Computed values

B2 LuIr; r2SCAN0; lattice parameter a 3.333 Å; vs experiment: a = 3.33 Å (CsCl type)
D019 YAl3 [P63/mmc]; hybrid DFT (HSE06); lattice parameter a 6.260 Å; lattice parameter c 4.633 Å; vs experiment: a = 6.276, c = 4.582 Å
RbCu₂VS₄ [Ama2, no. 40]; revTPSS; lattice parameter a 7.393 Å; unit cell dimension b 18.590 Å; lattice parameter c 5.366 Å; vs experiment: a = 7.382, b = 18.187, c = 5.413 Å (293 K, diffraction, on the paper's own axes)
CsTmZnTe₃ [Cmcm, no. 63]; DFT (PBEsol); lattice parameter a 4.312 Å; unit cell dimension b 16.784 Å; lattice parameter c 11.394 Å; vs experiment: a = 4.347, b = 16.712, c = 11.516 Å (153 K, diffraction, on the paper's own axes)
L12 YPd₃; DFT (r2SCAN); lattice parameter a 4.102 Å; vs experiment: a = 4.073 Å (diffraction)
PtSe2 [P-3m1]; optB86b-vdW; lattice parameter a 3.781 Å; lattice parameter c 4.990 Å; vs experiment: a = 3.728, c = 5.081 Å (1T)
inverse spinel nickel ferrite [Imma, no. 74]; rev-vdW-DF2; lattice parameter a 5.842 Å; unit cell dimension b 5.896 Å; lattice parameter c 8.233 Å
chromium(III) sulfate [R-3, no. 148]; r2SCAN+U; lattice parameter a 8.139 Å; lattice parameter c 22.098 Å; vs experiment: a = 8.124, c = 21.944 Å (diffraction)
potassium periodate [I4₁/a, no. 88]; r2SCAN+D4; lattice parameter a 5.708 Å; lattice parameter c 12.392 Å; vs experiment: a = 5.734, c = 12.655 Å (tetragonal)
CsSbS₂ [P2₁/c, no. 14]; vdW-DF2; lattice parameter a 8.192 Å; unit cell dimension b 9.957 Å; lattice parameter c 7.305 Å; lattice parameter β 99.60 °; vs experiment: a = 7.715, c = 7.059 Å (structure determination, on the paper's own axes)
Sm4GaSbS9 [Aea2]; optB86b-vdW; lattice parameter a 13.654 Å; unit cell dimension b 13.967 Å; lattice parameter c 14.193 Å; vs experiment: a = 13.64, b = 13.983, c = 14.166 Å (293 K, diffraction, on the paper's own axes)
SmPd₂Al₃ [P6/mmm, no. 191]; revPBE+D3; lattice parameter a 5.342 Å; lattice parameter c 4.178 Å; vs experiment: a = 5.397, c = 4.199 Å (single crystal, 20 K, single-crystal neutron diffraction)
LuAg2 [I4/mmm]; vdW-DF3-opt2; lattice parameter a 3.633 Å; lattice parameter c 9.071 Å; vs experiment: a = 3.628, c = 9.113 Å (MoSi2 type)
TiOBr [Pmmn]; DFT (LDA); lattice parameter a 3.300 Å; unit cell dimension b 3.960 Å; lattice parameter c 7.712 Å; vs experiment: a = 3.487, b = 3.787, c = 8.529 Å (diffraction, on the paper's own axes)
K₃B₆O₁₀Br [R3m, no. 160]; LAK; lattice parameter a 10.109 Å; lattice parameter c 8.840 Å; vs experiment: a = 10.125, c = 8.869 Å (296 K, diffraction)
TaPt₃ [P2₁/m, no. 11]; BEEF-vdW; lattice parameter a 4.947 Å; unit cell dimension b 5.624 Å; lattice parameter c 9.424 Å; lattice parameter β 100.60 °